When trigonal RuNi in P$\bar{3}$m1, trigonal is calculated with r2SCAN meta-GGA, the unit-cell parameter a is 2.647 Å, the lattice parameter c is 8.052 Å, the crystal density is 10.86 g cm⁻³ and the mean NN distance is 2.496 Å.

When trigonal HgSnS in P3m1, trigonal is calculated with DFT (PBEsol), the unit-cell parameter a is 3.993 Å, the lattice parameter c is 5.357 Å, the crystal density is 7.889 g cm⁻³ and the mean NN distance is 2.808 Å.

When rhombohedral InGaO$_{3}$ in R3c, rhombohedral ((0001)-plane biaxial strain: +0.75%) is calculated with r2SCAN meta-GGA, the unit-cell parameter a is 5.292 Å, the lattice parameter c is 13.71 Å, the crystal density is 6.966 g cm⁻³, the mean NN distance is 1.981 Å, the minimum distance from O to its nearest neighbors is 1.945 Å and the maximum first-shell bond length around oxygen is 2.254 Å.

When high-pressure clinoenstatite (MgSiO3) in C2/c (at 4 GPa) is calculated with HSE06 hybrid DFT, the unit-cell parameter a is 9.300 Å, the b is 8.732 Å, the lattice parameter c is 4.951 Å, the crystal density is 3.392 g cm⁻³, the mean NN distance is 1.689 Å and the minimum distance from Mg to its nearest neighbors is 1.989 Å. In the lab, MgSiO3 (enstatite, Pbca) at ambient pressure shows a density of 3.25 g/cm³.

We ran r2SCAN meta-GGA on Mg3ZnO4 in Pmmm and found that its unit-cell parameter a is 2.985 Å, its b is 4.213 Å, its lattice parameter c is 5.963 Å, its crystal density is 4.479 g cm⁻³, its mean NN distance is 2.098 Å and its minimum distance from Mg to its nearest neighbors is 2.083 Å.

When rhombohedral Mg$_{3}$Zr$_{2}$ in R$\bar{3}$m, rhombohedral ((0001)-plane biaxial strain: +2%) is calculated with r2SCAN meta-GGA, the unit-cell parameter a is 3.291 Å, the lattice parameter c is 38.55 Å, the crystal density is 3.518 g cm⁻³, the mean NN distance is 3.153 Å, the minimum distance from Mg to its nearest neighbors is 3.203 Å and the maximum first-shell bond length around magnesium is 3.291 Å.

We ran r²SCAN+D3(BJ) on bismuthinite (Bi2S3) in Pnma (+1.5% biaxial strain in the (100) plane) and found that its unit-cell parameter a is 11.20 Å, its b is 4.042 Å, its lattice parameter c is 11.24 Å, its crystal density is 6.710 g cm⁻³, its mean NN distance is 2.647 Å and its minimum distance from S to its nearest neighbors is 2.593 Å. As measured, Bi2S3 (Pnma) has a = 11.354, b = 3.991, c = 11.188 Å (diffraction, on the paper's own axes). As measured, unstrained Bi2S3 (orthorhombic, Pnma) has a density of 6.81 g/cm³.

When TiSnS2Se2 in Pm is calculated with r²SCAN+D3(BJ), the unit-cell parameter a is 5.989 Å, the b is 3.592 Å, the lattice parameter c is 6.407 Å, the crystal density is 4.682 g cm⁻³, the mean NN distance is 2.512 Å and the β (conventional cell) is 90.56 deg.

We ran DFT (PBEsol) on 4H-ZnS in P63mc (+1.2% biaxial strain in the (0001) plane) and found that its unit-cell parameter a is 3.832 Å, its lattice parameter c is 12.30 Å, its crystal density is 4.137 g cm⁻³, its mean NN distance is 2.327 Å, its minimum distance from S to its nearest neighbors is 2.324 Å and its maximum first-shell bond length around sulfur is 2.336 Å. When unstrained ZnS (4H, P63mc) is measured, a = 3.82, c = 12.48 Å. When unstrained ZnS (phase not stated) is measured, the density is 4.088 g/cm³ (single crystal, 300 K).

When tetragonal Pd$_{5}$InAs in P4/mmm, tetragonal is calculated with r2SCAN meta-GGA, the unit-cell parameter a is 4.013 Å, the lattice parameter c is 7.023 Å, the crystal density is 10.60 g cm⁻³ and the mean NN distance is 2.596 Å. Experiment gives it a = 3.986, c = 6.981 Å (powder XRD).

We ran r2SCAN meta-GGA on tetragonal CoPtNi$_{2}$GeSi in P4mm, tetragonal and found that its unit-cell parameter a is 3.488 Å, its lattice parameter c is 6.070 Å, its crystal density is 10.61 g cm⁻³, its mean NN distance is 2.318 Å and its average distance from Co to its 13 nearest neighbors is 2.762 Å.

When tetragonal Cs$_{2}$GeCl$_{5}$Br in I4mm, tetragonal (under uniaxial strain of +0.8% in the [110] direction) is calculated with HSE06 hybrid DFT, the unit-cell parameter a is 7.560 Å, the lattice parameter c is 10.46 Å, the crystal density is 3.311 g cm⁻³, the mean NN distance is 2.645 Å, the minimum distance from Br to its nearest neighbors is 2.485 Å and the maximum first-shell bond length around bromine is 2.485 Å.

When Mn3Pb in P63/mmc is calculated with r2SCAN meta-GGA, the unit-cell parameter a is 5.999 Å, the lattice parameter c is 4.669 Å, the crystal density is 8.492 g cm⁻³ and the mean NN distance is 2.861 Å.

When monoclinic ordered Ge$_{0.625}$Si$_{0.375}$ in Pm, monoclinic is calculated with r2SCAN meta-GGA, the unit-cell parameter a is 6.487 Å, the b is 3.930 Å, the lattice parameter c is 6.795 Å, the crystal density is 4.289 g cm⁻³, the mean NN distance is 2.402 Å and the β (conventional cell) is 90.01 deg.

We ran r2SCAN meta-GGA on tetragonal Nb$_{2}$MoZn in P4/mmm, tetragonal (under uniaxial strain of -0.75% in the [110] direction) and found that its unit-cell parameter a is 3.272 Å, its lattice parameter c is 6.112 Å, its crystal density is 8.808 g cm⁻³, its mean NN distance is 2.759 Å, its minimum distance from Mo to its nearest neighbors is 2.753 Å and its maximum first-shell bond length around molybdenum is 3.272 Å.

We ran r2SCAN meta-GGA on PtNi2Co3 in P4/mmm and found that its unit-cell parameter a is 2.547 Å, its lattice parameter c is 10.79 Å, its crystal density is 11.61 g cm⁻³ and its mean NN distance is 2.501 Å.

We ran r2SCAN meta-GGA on tetragonal Ga$_{2}$AlP$_{3}$ in I$\bar{4}$m2, tetragonal ((001)-plane biaxial strain: +0.75%) and found that its unit-cell parameter a is 3.889 Å, its lattice parameter c is 16.25 Å, its crystal density is 3.505 g cm⁻³, its mean NN distance is 2.368 Å, its minimum distance from P to its nearest neighbors is 2.368 Å and its maximum first-shell bond length around phosphorus is 2.372 Å.

We ran r2SCAN meta-GGA on ilmenite-type LiNbO$_{3}$ in R$\bar{3}$, rhombohedral ((0001)-plane biaxial strain: +0.5%) and found that its unit-cell parameter a is 5.235 Å, its lattice parameter c is 14.20 Å, its crystal density is 4.371 g cm⁻³, its mean NN distance is 1.941 Å, its minimum distance from Li to its nearest neighbors is 2.156 Å and its maximum first-shell bond length around lithium is 2.256 Å. Experiment gives unstrained LiNbO3 (R-3) a = 5.212, c = 14.356 Å (diffraction). Experiment gives unstrained LiNbO3 (trigonal, R3c) a density of 4.64 g/cm³ (X-ray density).

When rhombohedral ordered Al$_{0.5}$Ga$_{0.5}$N in R3m, rhombohedral is calculated with r2SCAN meta-GGA, the unit-cell parameter a is 3.135 Å, the lattice parameter c is 30.73 Å, the crystal density is 4.749 g cm⁻³, the mean NN distance is 1.907 Å, the minimum distance from N to its nearest neighbors is 1.883 Å and the maximum first-shell bond length around nitrogen is 1.958 Å.

We ran HSE06 hybrid DFT on Ca3WO6 in P21/c and found that its unit-cell parameter a is 5.532 Å, its b is 5.807 Å, its lattice parameter c is 9.712 Å, its crystal density is 5.167 g cm⁻³, its mean NN distance is 2.032 Å and its β (conventional cell) is 124.5 deg. Measurements on it find a = 5.54, b = 5.79 Å (powder XRD, on the paper's own axes).

When tetragonal WRu$_{3}$ in I4/mmm, tetragonal is calculated with r2SCAN meta-GGA, the unit-cell parameter a is 3.828 Å, the lattice parameter c is 7.701 Å, the crystal density is 14.33 g cm⁻³ and the mean NN distance is 2.707 Å.

When triclinic TaMo$_{5}$ in P$\bar{1}$, triclinic is calculated with r2SCAN meta-GGA, the unit-cell parameter a is 4.490 Å, the b is 5.268 Å, the lattice parameter c is 5.262 Å, the crystal density is 11.45 g cm⁻³, the mean NN distance is 2.732 Å and the average distance from Ta to its 8 nearest neighbors is 2.760 Å.

We ran r²SCAN+rVV10 on trigonal ordered Hf$_{0.75}$Zr$_{0.25}$Se$_{2}$ in P$\bar{3}$m1, trigonal and found that its unit-cell parameter a is 3.761 Å, its lattice parameter c is 24.80 Å, its crystal density is 6.880 g cm⁻³ and its mean NN distance is 2.674 Å.

When trigonal BeZnSeTe in P3m1, trigonal (pressurized to 1 GPa) is calculated with r2SCAN meta-GGA, the unit-cell parameter a is 3.973 Å, the lattice parameter c is 6.541 Å, the crystal density is 5.216 g cm⁻³, the mean NN distance is 2.336 Å, the minimum distance from Te to its nearest neighbors is 2.443 Å and the maximum first-shell bond length around tellurium is 2.617 Å.